Computed values

In$_2$AlAsSe$_3$ (Cm) by HSE06+D3 -> calculated energy gap 1.50 eV
ordered Mg$_{0.8}$Zn$_{0.2}$Se (P3m1) by DD-RSH-CAM with spin-orbit coupling -> calculated energy gap 3.80 eV
Na$_2$BaSi$_4$ (Ima2) by DFT-r2SCAN -> calculated energy gap 1.29 eV
TlYP$_2$Se$_6$ (P2$_1$) by DD-RSH-CAM with spin-orbit coupling -> calculated energy gap 2.40 eV
AlThSbO$_6$ (P312) by DFT-HSE06 -> calculated energy gap 5.75 eV
indium(II) telluride (InTe) (P6$_3$/mmc) by DFT-r2SCAN -> calculated energy gap 0.88 eV [lab value: InTe (P63/mmc): band gap = 2.1 eV (film, 1 layer, scanning tunnelling spectroscopy)]
rubidium tetraperoxoniobate (Rb$_3$Nb(O$_2$)$_4$) (I$\bar{4}$2m) by DFT-HSE06 -> calculated energy gap 4.64 eV
mercuric peroxide (HgO$_2$) (Pbca) by DFT-HSE06 -> calculated energy gap 1.95 eV
A15 V$_3$Pt (Pm$\bar{3}$n) by DFT-r2SCAN -> calculated energy gap 0.00 eV [lab value: band gap = 0 eV (a metal, no gap)]
HgInAlTe$_4$ (I$\bar{4}$) by DFT-HSE06 -> calculated energy gap 1.78 eV
Mn4Fe2Ga3 (C2/m) by DFT-r2SCAN -> calculated energy gap 0.00 eV
Ca$_3$Bi$_4$ (Cmcm) by DFT-r2SCAN -> calculated energy gap 0.00 eV
NaAlP$_2$S$_6$ (Fdd2) by an optimally tuned hybrid -> calculated energy gap 4.59 eV
AgAuCl4 (C2/c) by DFT-HSE06 -> calculated energy gap 1.84 eV
Li2WO4-IV (C2/c) by DFT-HSE06 -> calculated energy gap 5.23 eV [lab value: Li2WO4 (R-3): optical gap = 3.5 eV (indirect allowed Tauc fit, UV-Vis Kubelka-Munk Tauc plot)]
TiV$_2$O$_7$ (Pa$\bar{3}$) by DFT-HSE06 -> calculated energy gap 3.49 eV
Li$_2$SrGeSe$_4$ (I$\bar{4}$2m) by HSE06+D3 -> calculated energy gap 2.13 eV
CuIn$_3$Se$_5$ (P1) by DFT-HSE06 -> calculated energy gap 1.24 eV [lab value: CuIn3Se5 (phase not stated): band gap = 1.21 eV (298 K)]
CdZnSi2As4 (I-4) by an optimally tuned hybrid with spin-orbit coupling -> calculated energy gap 1.66 eV
BaAlIO6 (P312) by DFT-HSE06 -> calculated energy gap 4.95 eV
K$_3$VSe$_4$ (I$\bar{4}$2m) by DFT-HSE06 -> calculated energy gap 2.34 eV
zircon (ZrSiO$_4$) by DFT-r2SCAN -> calculated energy gap 5.22 eV [lab value: band gap = 7.1 eV (estimate from synchrotron-excited luminescence spectra)]
Sb4Te3Se3 (Cm) by DFT-HSE06 -> calculated energy gap 0.21 eV [lab value: Sb2Se1.5Te1.5 (alloy): optical gap = 0.09 eV (optical properties)]
CaCuSi2 (P21/m) by DFT-HSE06 -> calculated energy gap 0.00 eV